DFT results

At the GFN1-xTB (tight binding) level, B7N3P3As (space group Imm2) shows a volume of 9.4 Å³ per atom.
According to TM, Co2NiGa (space group P4/mmm) (spins up-up-down-down) has a DOS within ~0.4 eV of EF of 1.081 states/eV per atom, a maximum site-projected spin moment of 1.434 Bohr magnetons and an energy relative to the state initialized with parallel spins of 58.68 meV per Co atom.
At the HSE06+D3(BJ) level, C17H13F3O5S (space group P-1) (at 0.5 GPa) (remark: doubtful: the cell isn't fully relaxed) shows a calculated E_gap of 2.38 eV.
According to DFT (PBEsol), Ca2AsI (space group P3m1) has a static εr of 9.6.
At the r2SCAN meta-GGA level, SrPbGe2O6 (space group Fm-3m) shows a Poisson's ratio νH in the Hill approximation of 0.229, a longitudinal acoustic velocity (polycrystalline average) of 6.765 km/s, a transverse wave speed cT in a polycrystalline solid of 4.011 km/s and an elastic Debye temperature θD of 590.8 K.
At the HSE06 hybrid DFT level, Pb3ZrTiRuO9 (space group Amm2) (+2.4% biaxial strain in the (100) plane, other dimensions held) shows a magnetic moment of 0.13 μB/atom.
According to SevenNet-l3i5 (machine-learned potential), Sr2ZrSnO6 (space group Pmm2) has a bulk modulus of 134 GPa.
According to rMS-RPBEl, LaIr2SnSi (space group I4mm) (on the lattice of LaIr2GeSi) has a DOS within ~0.2 eV of EF of 0.367 states/eV per atom.
According to r2SCAN meta-GGA, Na2BaSrB2O6 (space group Cm) (+2% biaxial strain in the (100) plane) has an effective mass of electrons of 0.53 mₑ.
According to PET-OMAD-S (machine-learned potential), Hg8SeTe7 (space group Pmm2) (+1.2% biaxial strain in the (001) plane) has a volume of 34.0 Å³ per atom.
At the AM05 level, Co3Pt2Ni3 (space group R-3m) shows a DOS within ~0.2 eV of EF of 1.693 states/eV per atom, a spin polarization near EF of -78.27 % and a maximum site-projected spin moment of 1.903 Bohr magnetons.
At the HSE06 hybrid DFT level, BeCdZnSe3 (space group Imm2) (-1.2% uniaxial strain along [010]) shows a calculated direct band gap of 2.385 eV, a strain energy per atom of 0.917 meV atom⁻¹ and a uniaxial stress σ (positive in tension) of -0.965 GPa.
At the r2SCAN meta-GGA level, CoB (space group I4_1/amd) (-1% biaxial strain in the (001) plane) shows a strain energy per atom of 2.417 meV atom⁻¹ and an average of the two in-plane principal stresses (tension taken as positive) of -5.196 GPa.
According to DFT (PBEsol), Ni3Pt4Cu (space group P4/mmm) (+3% uniaxial strain along [001], other dimensions held) has a DOS within ~0.2 eV of EF of 1.395 states/eV per atom, a spin polarization near EF of -47.52 %, a maximum site-projected spin moment of 0.718 Bohr magnetons, a spin-orbit-induced magnetic anisotropy energy (positive for an easy axis) of 0.179 meV atom⁻¹, a magnetocrystalline anisotropy energy density (positive for an easy axis) of 2.157 MJ/m³ and an orbital moment of the most magnetic element of 0.020 Bohr magnetons.
According to HSE06 hybrid DFT, In5GaTe8 (space group I-4) (+3% uniaxial strain along [001]) has a calculated E_gap of 0.00 eV.
At the r2SCAN meta-GGA level, K2InBiI6 (space group R3) shows an E_form of -1.13 eV atom⁻¹.
At the HSE06 hybrid DFT level, rhombohedral perovskite KNbO3 (+2.25% shear strain between [11-20] and [1-100]) shows a calculated direct band gap of 4.787 eV, a strain energy per atom of 1.490 meV atom⁻¹ and a shear stress component of 1.601 GPa.
At the BLYP level, Hg5ZnSe5Te (space group P3) (+1% biaxial strain in the (0001) plane) shows a calculated E_gap of 0.00 eV.
According to r2SCAN+rVV10+SOC, SrAg2Pb2 (space group P4/nmm) has an E_form of -0.26 eV atom⁻¹.
At the PET-OMat-S (machine-learned potential) level, FeCoPt (space group Pnma) (on the lattice of FeCoNi) shows a Hill-averaged shear modulus GH of 165.3 GPa, an E_Hill of 442.5 GPa, a Poisson's ratio νH in the Hill approximation of 0.339, a longitudinal acoustic velocity (polycrystalline average) of 6.491 km/s, a transverse wave speed cT in a polycrystalline solid of 3.206 km/s and an elastic Debye temperature θD of 486.8 K.
According to r2SCAN meta-GGA, MgGeSbAs (space group C2) has a cell parameter a of 8.745 Å, a b lattice parameter of 11.66 Å, a c of 6.115 Å, a density of 4.376 g/cc and an average nearest-neighbour interatomic distance of 2.555 Å.
At the MN15-L level, C16H6N4O4 (space group P2_1) (at 3 GPa) shows a calculated direct band gap of 1.582 eV.
At the PBEsol+DMFT level, MoW2Al6 (space group C222) (at 6 GPa) shows a calculated E_gap of 0.00 eV.
At the HSE06 hybrid DFT level, Gd2MoO6 (space group I-42m) (at 4 GPa) shows a calculated E_gap of 4.67 eV. When Gd2MoO6 (C2/c) at ambient pressure is measured, the band gap is 3.28 eV (powder, absorption edge from reflection spectrum).